Calculated properties

r2SCAN+D3(BJ) run on rutile-type ruthenium(IV) oxide finished: mean atomic volume = 10.3 A^3/atom; vs lab value: volume 10.46 Å³/atom (diffraction)